Calculated properties

[GGA-PBEsol] MoWS6 in P4/n (remark: doubtful: it relaxed to a cell whose proportions differ from the given one's by over 8%): mean electron effective mass = 0.38 m_e
[HSE06+D3(BJ)] InGaSSe in Cm, -2.25% biaxial strain in the (001) plane, other dimensions held: calculated smallest direct gap = 2.586 eV
[rVV10] Nb2MoS6 in Cm: formation energy = -1.11 eV/atom
[r2SCAN meta-GGA] MgYRh4 in F-43m: volume = 16.7 Å³/atom
[PET-MAD-S 1.6 (machine-learned potential)] B4SbAs3 in P-43m: mean lattice thermal conductivity at 300 K = 287.8 W/(m K), mean lattice thermal conductivity at 300 K with a single isotope of each element = 331.4 W/(m K)
[GGA-PBEsol] CdPbSe2 in C2/m (remark: doubtful: the gap is so narrow that the bands may be crossed or inverted): calculated band gap = 0.14 eV
[AM05+SOC] YPd2B2C in I4/mmm: calculated band gap = 0.00 eV; vs lab value: band gap = 0 eV (a metal, no gap)
[HSE06 hybrid DFT] ZrTiAg in I4mm, +2% uniaxial strain along [100]: calculated band gap = 0.00 eV
[HSE06 hybrid DFT] Ba3Sr3P3ICl2 in Cm, -2.4% biaxial strain in the (001) plane: calculated band gap = 2.03 eV
[DD-r2SCANH] Lu4S2TeSeH4 in C2/m: calculated smallest direct gap = 2.936 eV
[r2SCAN meta-GGA] zinc rhodium oxide spinel: lowest optical phonon at the zone centre (negative if imaginary) = 170.1 cm⁻¹, mean lattice thermal conductivity at 300 K = 50.63 W/(m K), mean lattice thermal conductivity at 300 K with a single isotope of each element = 52.86 W/(m K)
[HSE06 hybrid DFT] InAl2NAs2 in Cm, on the lattice of InAl2NSb2: calculated band gap = 0.00 eV
[r2SCAN meta-GGA] BaIrSiO6 in P312: lowest optical phonon at the zone centre (negative if imaginary) = 88.57 cm⁻¹
[HSE06 hybrid DFT] BaCdAu2Zn in F222: volume = 24.9 Å³/atom
[optB88-vdW] ZnSb2Te in R3m: formation energy = -0.14 eV/atom
[PBEsol+DMFT] Li2BaTiO4 in I-42m: largest lasting moment of a d shell in the paramagnet = 0.029 μB, largest instantaneous moment of a d shell = 1.223 μB
[r2SCAN meta-GGA] Mg2OS in Pmmn: volume = 13.8 Å³/atom
[PBEsol+DMFT] SnMn2S6 in P-3m1: largest lasting moment of a d shell in the paramagnet = 3.253 μB, largest instantaneous moment of a d shell = 3.474 μB
[r2SCAN+D3(BJ)] PdS2Cl2 in C2/m: calculated band gap = 0.00 eV
[r2SCAN+D3(BJ)] Hf2Au3Cu in P4mm: volume = 17.3 Å³/atom
[GGA-PBEsol] K2MgGeSe4 in I-42m, +2.4% biaxial strain in the (110) plane: static dielectric constant = 9.2
[r2SCAN meta-GGA] VPt in Pm-3m: volume = 15.1 Å³/atom; vs lab value: VPt (P4/mmm): volume = 14.08 Å³/atom (diffraction)
[r2SCAN meta-GGA] delafossite CuInO2 in R-3m, -0.5% uniaxial strain along [0001]: energy relative to the unstrained cell = 0.304 meV/atom, uniaxial stress, positive in tension = -1.399 GPa
[HSE06 hybrid DFT] Ba4Hf3O10 in I4/mmm: calculated band gap = 5.18 eV